With r2SCAN, we obtain for HfVMo in Imma a volume of 17.0 Å³/atom. Calculations on C6H8N10 in P21/c with r2SCAN+D4 yield a volume of 9.6 Å³/atom. As measured, C6H8N10 (P21/c) has a volume of 9.92 Å³/atom (100 K, diffraction).